Calculated properties

According to GGA-PBEsol, CHfSeZr [R3m, #160] has a bulk modulus of 171 GPa.
At the HSE06 hybrid DFT level, MgSSeZn [Pmm2, #25] (+2% biaxial strain in the (001) plane, other dimensions held) shows a calculated smallest direct gap of 3.001 eV, an energy relative to the unstrained cell of 6.859 meV/atom and a mean in-plane stress, positive in tension of 2.447 GPa.
According to DD-RSH-CAM, CuOScSe [P4/nmm, #129] (on the lattice of ScCuOS) has a calculated smallest direct gap of 3.064 eV.
At the r2SCAN-L level, Li$_3$PS$_4$ [P$\bar{4}$3m, #215] shows a formation energy of -1.0 eV per atom.
According to HSE12, HfMoP [P$\bar{6}$2m, #189] (on the lattice of HfTiP) has a calculated band gap of 0.0 eV.
At the HSE12 level, F$_4$PbSr [R$\bar{3}$m, #166] (on the lattice of SrCaF4) shows a calculated smallest direct gap of 6.599 eV.
At the HSE06+D3(BJ) level, S$_3$Se$_3$Sn$_2$Ti [P3m1, #156] shows a calculated band gap of 1.0 eV.
At the HSE06 hybrid DFT level, N$_3$NbTiZr [P3m1, #156] shows a formation energy of -1.6 eV per atom.
According to PET-OMat-S (machine-learned potential), CN [Pnnm, #58] (remark: without LO-TO splitting) has a highest zone-center phonon frequency of 1326 cm⁻¹. Experimentally, CN (Pbca) has a highest zone-centre phonon of 2340 cm⁻¹ (20 K, Raman spectroscopy).
At the rev-vdW-DF2 level, Rb2AgSb [Cmcm] shows a formation energy of -0.4 eV per atom.
At the HSE06 hybrid DFT level, AlGa$_2$P$_3$ [I$\bar{4}$m2, #119] (at 4.5 GPa) shows a calculated smallest direct gap of 2.488 eV.
At the BLYP level, L11 PdPt shows a volume of 16 Å³ per atom.
According to r2SCAN+rVV10, FeRuSiZr [F$\bar{4}$3m, #216] (remark: doubtful) has a mean electron effective mass of 0.71 electron masses.
According to r2SCAN meta-GGA, MoP [P$\bar{6}$m2, #187] (+1.6% uniaxial strain along [1-100]) has a density of states within about 0.2 eV of the Fermi level of 0.393 states/eV per atom, a mean Fermi velocity of 6.145 10⁵ m/s, an energy relative to the unstrained cell of 3.338 meV/atom and a uniaxial stress, positive in tension of 4.631 GPa.
At the r2SCAN meta-GGA level, InNi$_2$PdSn$_2$ [Imma, #74] shows a formation energy of -0.3 eV per atom.
At the SCAN+rVV10 level, Nb$_2$TaZr [Fm$\bar{3}$m, #225] shows a formation energy of 0.1 eV per atom.
According to rVV10, Ge2S3Te [P3m1] has a volume of 23 Å³ per atom.
According to r2SCAN meta-GGA, Ag$_2$AuCaY$_2$ [I4mm, #107] has a volume of 24 Å³ per atom.
According to GGA-PBEsol, As$_3$BiPd$_4$Zr$_3$ [I222, #23] has a volume of 21 Å³ per atom.
At the HSE12s+SOC level, AgAu$_2$BaZn [I$\bar{4}$m2, #119] shows a density of states within about 0.2 eV of the Fermi level of 0.393 states/eV per atom.
According to rigid-ion Morse (force field), MgO$_3$Sn [R32, #155] (remark: without LO-TO splitting) has a highest zone-center phonon frequency of 765 cm⁻¹.
According to GGA-PBEsol, Nb3CuAu2Zn6 [Cmmm] (-3.6% uniaxial strain along [010], other dimensions held) has a lowest optical phonon at the zone centre (negative if imaginary) of 50.44 cm⁻¹.
At the HSE06+D3(BJ) level, tetradymite (Bi$_2$STe$_2$) [R$\bar{3}$m, #166] shows a calculated band gap of 0.4 eV. Measurements on it find a band gap of 0.22 eV (polycrystal, from the Seebeck coefficient against temperature).
At the GGA-PBEsol level, Ge$_2$HfNi$_2$Pd [P4mm, #99] (+1% biaxial strain in the (001) plane) shows a resistivity from phonons at 300 K (in the basal plane) of 55.22 μΩ cm, a resistivity from phonons at 300 K (along c) of 96.52 μΩ cm, an electron-phonon coupling constant λ of 0.762 and an electrons' mean free path at 300 K of 2.058 nm.
At the CAM-B3LYP level, Al$_4$As$_2$InSb$_3$ [Cm, #8] (+1% uniaxial strain along [010]) shows a calculated smallest direct gap of 4.352 eV.
At the r2SCAN+rVV10 level, GeNiSn [F$\bar{4}$3m, #216] shows a volume of 18 Å³ per atom.
According to GGA-PBEsol, BaFe$_2$Se$_4$ [I4/m, #87] (remark: not the ground state) has a volume of 22 Å³ per atom.
At the r2SCAN meta-GGA level, Al$_5$As$_3$P$_2$ [I$\bar{4}$m2, #119] shows a volume of 22 Å³ per atom.
At the EDIP (force field) level, zinc blende CSi (+1% biaxial strain in the (111) plane) shows a lowest optical phonon at the zone centre (negative if imaginary) of 1078 cm⁻¹.
According to HSE12s, GeMg$_4$S$_2$Te$_3$ [Cm, #8] has a calculated band gap of 0.6 eV.
At the BEEF-vdW level, Pt3TeSSe4 [Cm] (remark: doubtful: it relaxed to a cell whose proportions differ from the given one's by over 8%) shows a formation energy of -0.3 eV per atom.
At the GGA-PBEsol level, GeTe$_8$Ti$_3$ [P2, #3] shows a density of states within about 0.4 eV of the Fermi level of 0.636 states/eV per atom, a shear modulus (Hill average) of 21.95 GPa, a Young's modulus (Hill average) of 58.26 GPa, a highest zone-centre vibration of the computed cell of 262.9 cm⁻¹, a Poisson's ratio (Hill average) of 0.327 and a longitudinal speed of sound in a polycrystal of 3.651 km/s.